| Formula | Symmetry | Case | Functional | Remark | ω_max(Γ) [cm-1] | lab value |
|---|---|---|---|---|---|---|
| InVO4 | I41/a | - | HSE06 | without LO-TO splitting | 864 | InVO4 (Cmcm): highest zone-centre phonon = 918 cm⁻¹ (Raman) |
| ordered AgGaS0.5Se1.5 | C2 | +1.6% biaxial strain in (001), no Poisson relaxation | SevenNet-0 (machine-learned potential) | without LO-TO splitting | 280 | - |
| NaRbSeO4 | I-4 | - | SevenNet-l3i5 (machine-learned potential) | without LO-TO splitting | 820 | - |
| ordered Sr2Cd0.5Hg0.5As2 | Cm | ε_biax = +1% in the (001) plane | PET-OMat-S (machine-learned potential) | without LO-TO splitting | 161 | - |
| In2Al3P3Sb2 | R3m | - | r2SCAN | without LO-TO splitting | 436 | - |
| Pd3Ga | Pm-3m | - | r2SCAN | without LO-TO splitting | 221 | - |
| Zr2PdIrCu2In2 | P-4m2 | - | MACE-MPA-0 (machine-learned potential) | without LO-TO splitting | 179 | - |
| Mg2AlNbO6 | R3 | - | MACE-MPA-0 (machine-learned potential) | without LO-TO splitting | 766 | - |
| BaZrS3 | C2/m | - | PBEsol | without LO-TO splitting | 360 | - |
| TlCl2Br | Cm | pressurized to 1.5 GPa | r2SCAN+D3(BJ) | without LO-TO splitting | 249 | - |
| HfZr2Al | P4/mmm | - | optPBE-vdW | without LO-TO splitting | 240 | - |
| SrPb5Te6 | C2/m | ε_biax = +3% in the (010) plane | PBEsol | without LO-TO splitting | 121 | - |